First-principles data

1. NbW (space group Cmmm), (100) surface, 8.0 Å film: WC WF 3.30 eV
2. B2 nickel monoaluminide (space group Pm-3m), (110) surface plane, 14.2 Å film: DFT-PBEsol WF 4.84 eV; vs measured: work function 4.81 eV (CsCl structure (B2), (110) face, photoemission low-energy cutoff)
3. orthorhombic Bi<sub>2</sub>Ca (space group Cmcm), (001) surface plane, 9.0 Å film: DFT-PBE WF 3.59 eV
4. Sc<sub>2</sub>SeTe<sub>2</sub>, neutral scandium-site vacancy (V<sub>Sc</sub>) in a sheet, 35-atom cell: DFT-PBE WF 5.67 eV
5. AuGe<sub>2</sub>, slab model of the (311) surface, about 8 Å thick: DFT-PBE WF 4.34 eV
6. tetragonal NbH (niobium monohydride) (space group I4/mmm), (001) surface plane, 5.9 Å film: DFT (LDA) WF 3.55 eV
7. RuCoGa2 (space group P4/mmm), (110) surface, 4.1 Å film: DFT-PBE WF 4.69 eV
8. tetragonal Al<sub>4</sub>Sr (space group I4/mmm), (100) surface plane, 4.4 Å film: DFT-PBEsol WF 3.79 eV; vs measured: Al4Sr (body-centred tetragonal, I4/mmm): work function 3.05 eV (film, (001) face, UPS secondary electron cutoff)
9. monoclinic SnZrSe<sub>4</sub> (space group P2/m), two-dimensional structure, 2 layers: rev-vdW-DF2 WF 6.07 eV
10. monoclinic As<sub>4</sub>P<sub>3</sub>I<sub>3</sub> (space group Cm), two-dimensional structure, 4 layers: DFT (LDA) (remark: doubtful) WF 5.00 eV
11. trigonal CrSbS<sub>3</sub> (chromium antimony trisulfide) (space group P3m1), two-dimensional structure, 3 layers: DFT (LDA) (remark: doubtful) WF 5.26 eV
12. CuAuSn, (001) film, about 13 Å thick ({001} on the underlying tetragonal axes), with Sb for the outermost Sn: PW91 WF 4.66 eV
13. Ni2GeSi (space group Pmm2), (110) surface, 9.0 Å film: DFT (LDA) WF 4.78 eV
14. FeB-type TiSi (space group Pnma), (010) surface, 3.6 Å film: DFT-PBE WF 4.32 eV
15. orthorhombic iron tetraboride, (010) surface plane, 5.3 Å film: DFT (LDA) WF 6.12 eV
16. orthorhombic CoVSi (space group Pnma), (010) surface plane, 5.3 Å film: DFT-r2SCAN WF 4.74 eV
17. monoclinic NbHf<sub>5</sub>C<sub>6</sub> (space group C2/m), (010) surface plane, 9.8 Å film: DFT-PBE WF 3.33 eV
18. Y2AlSnSi2 (space group C2/m), (010) surface, 8.3 Å film: revPBE WF 3.33 eV
19. NbW2Mo3 (space group Cmm2), (010) surface, 9.0 Å film: DFT-PBE WF 4.58 eV
20. Ru2IrCo (space group I4/mmm), (100) surface, 7.4 Å film: DFT (LDA) WF 5.15 eV
21. AgAu2 (space group Immm), (010) surface, 8.2 Å film: WC WF 4.79 eV
22. Sn<sub>2</sub>Ni<sub>3</sub>Cu, slab model of the (001) surface, about 13 Å thick ({001} on the underlying tetragonal axes): DFT (LDA) WF 4.60 eV
23. zinc-blende GaBi (space group F-43m), (110) surface, 11.2 Å film: DFT (LDA) WF 4.07 eV
24. Re<sub>2</sub>WS<sub>6</sub>, two-dimensional structure: RPBE WF 3.91 eV
25. L10 CuNi (space group P4/mmm), (110) surface, 15.7 Å film: DFT-r2SCAN WF 4.90 eV
26. rock-salt titanium mononitride, (110) surface plane, 6.0 Å film: DFT-PBE WF 3.27 eV; vs measured: TiN (Fm-3m): work function 4.5 eV
27. L12 Ni3Pd (space group Pm-3m), (111) surface, 8.4 Å film: DFT-PBE WF 5.02 eV
28. cubic In (indium metal) (space group Fm-3m), (001) surface plane, 9.6 Å film: DFT-PBE WF 3.96 eV; vs measured: In (I4/mmm): work function 4.09 eV (polycrystal, photoelectric effect)
29. bcc Fe (space group Im-3m), (111) surface, 8.9 Å film: DFT-PBE WF 3.58 eV; vs measured: work function 4.3 eV (single crystal, (111) face)
30. RuGe2 (space group Fm-3m), (111) surface, 16.9 Å film: DFT-PBEsol WF 4.61 eV
31. cubic PbGe (space group F-43m), (110) surface plane, 9.1 Å film: DFT-PBE WF 4.30 eV
32. TiNbSi4 (space group Pmma), (100) surface, 5.4 Å film: DFT (LDA) WF 4.58 eV